Simulation summary

With MACE-MPA-0 (machine-learned potential), we obtain for CsCl-type AgLa (Pm-3m) an enthalpy of formation of -0.28 eV atom⁻¹.
Calculations on a neutral niobium-site vacancy (next to 4 Nb and 4 W) in Mo2Nb3W (Cmmm) (24-atom cell, from the pure elements) with r²SCAN yield a formation enthalpy of 3.77 eV.
With WC, we obtain for the (100) Al2GaP2Sb surface (I-4m2) (8.0 Å film) (remark: doubtful: it includes the strain energy of another functional's geometry) a surface energy of 0.73 J m⁻².
With LDA, we obtain for a thin film exposing the (110) face of CuHfSc2 (about 9 Å thick (on the ordered crystal's own axes), with Au for the outermost Cu) a D(E) averaged from about 0.2 eV below to about 0.2 eV above EF of 1.063 states/eV per atom.
Calculations on P substituting for C (next to 3 Ti and 3 W) in Zr2WTi2C5 (R3m) (1 in 20) with HSE06 yield a D(E) averaged from about 0.4 eV below to about 0.4 eV above EF of 0.144 states/eV per atom.
With MGGAC, we obtain for wurtzite gallium arsenide (P6_3mc) a calculated widest gap in the density of states around EF of 1.798 eV and a calculated E_gap (HOMO-LUMO) of 1.798 eV. Measurements on GaAs (cubic, F-43m) find a band gap of 1.42 eV (direct).
With optB86b-vdW, we obtain for Ag8TiZr (C2/m) a D(E) averaged from about 0.4 eV below to about 0.4 eV above EF of 0.513 states/eV per atom.
With r²SCAN, we obtain for the (001) AgHfNb surface (P4/nmm) (9.6 Å film) a mean nearest-neighbour distance of 2.877 Å, a z_max − z_min of the slab's atomic positions of 7.997 Å and a minimum interatomic distance of 2.831 Å.
Calculations on an isolated sheet of Br2CY2 (R-3m) (1 layer) with r2SCAN+D3(BJ) yield an average electron effective mass of 0.37 m_e.
Calculations on a thin film exposing the (100) face of CaCl4CsRb (about 8 Å thick, with Ba for the outermost Ca) with r²SCAN yield an EA of 1.22 eV.
Calculations on the (11-20) Cu2Hf surface (P6/mmm) (6.3 Å film) with vdW-DF3-opt2 yield a D(E) averaged from about 0.2 eV below to about 0.2 eV above EF of 1.047 states/eV per atom.
Calculations on the (001) Cl4Gd2S surface (C2/c) (6.8 Å film) with HISS yield a calculated band gap of 4.43 eV.
With r²SCAN, we obtain for the (110) Heusler PbPd2Sc surface (4.7 Å film) a D(E) averaged from about 0.2 eV below to about 0.2 eV above EF of 0.565 states/eV per atom.
Calculations on CdSbTl (Pnma) with r²SCAN yield a volume of 29.5 Å^3/atom. In the lab, it shows a volume of 28.34 Å³/atom (diffraction).
Calculations on a neutral S interstitial in In5S8 (I-4m2) (26-atom cell, S-rich) with optB88-vdW (remark: doubtful: it includes the strain energy of another functional's geometry) yield a formation enthalpy of -0.82 eV.
With PBEsol, we obtain for a neutral Mn vacancy in CsMnCl3 (Pm-3m) (40-atom cell) a mean radial displacement of the defect's first coordination shell (positive outward) of 0.248 Å and a largest host-atom relaxation distance of 0.248 Å.
Calculations on a thin film exposing the (100) face of As2CaCo4 (about 14 Å thick (on the ordered crystal's own axes)) with PBEsol+DMFT yield a long-time d-shell moment in the paramagnet (maximum over sites) of 0.855 μB, a maximum equal-time d-shell moment of 1.582 μB and a quasiparticle mass enhancement factor m*/mb of 1.804.
With LDA, we obtain for neutral gallium on the arsenic site (site 4 of 4) in Al3As4Ga (P3m1) (32-atom cell) a calculated E_gap (HOMO-LUMO) of 0.000 eV.
With PBEsol, we obtain for the (110) CoCu4Pt5 surface (P4/mmm) (7.7 Å film) an E_vac − EF of 5.29 eV.
With HSE06, we obtain for the (100) O5RbSr2Ta surface (Immm) (8.0 Å film) a mean nearest-neighbour distance of 2.165 Å, a z_max − z_min of the slab's atomic positions of 6.399 Å and a minimum interatomic distance of 1.864 Å.
With r2SCAN+rVV10, we obtain for a neutral ruthenium-site vacancy (next to 1 Ag, 9 Al and 4 Ru) in AgAl6NiRu2 (Amm2) (30-atom cell, from the pure elements) a formation enthalpy of 2.14 eV.
Calculations on the (11-20) As2HfNi2 surface (P-3m1) (7.9 Å film) with MS1 (remark: doubtful: it includes the strain energy of another functional's geometry) yield a surface energy of 1.31 J m⁻².
With PBEsol, we obtain for a sheet of Hf5S7Se3 (Cm) (2 layers) a VBM depth below vacuum of 6.01 eV.
With MGGAC, we obtain for CsKAl2Te4 (C2) an average electron effective mass of 0.72 m_e.